Calculated properties

CaYCu2Sn2 in P-3m1 by r2SCAN meta-GGA → density of states within about 0.2 eV of the Fermi energy 0.453 states/eV per atom
trigonal Eu₂H₃Cl in P-3m1, #164, (0001) in-plane biaxial strain of +1.6% by PET-OMat-S (machine-learned potential) → volume 16.4 A^3/atom
tetragonal BaSrMnZn₂As₂O₂ in I4mm, #107, biaxially strained by +1% in the (001) plane, cell otherwise fixed by PBEsol+DMFT → largest screened d-shell local moment in the paramagnetic phase 4.674 μB, instantaneous d-shell moment (maximum over sites) 4.706 μB
PbAl2SnO6 in P4/mmm by rSCAN → calculated energy band gap 0.00 eV
trigonal Ta₂Re₇ in P-3m1, #164 by rSCAN → calculated energy band gap 0.00 eV
trigonal BaFeRhO₆ in P312, #149, at 3 GPa by DFT-LDA → magnetic moment 0.13 Bohr magnetons per atom
monoclinic SiO₂ in C2/m, #12 by DFT (PBEsol) → formation enthalpy -2.77 eV/atom [measured: SiO2 (P3121): formation enthalpy -910.9 kJ/mol, or -3.147 eV/atom (298 K, Kubaschewski thermochemical tables)]
monoclinic C₄H₇BrClNS₂ in Cc, #9 by DFT (PBEsol) (remark: doubtful) → electron effective mass m* 4.45 m_0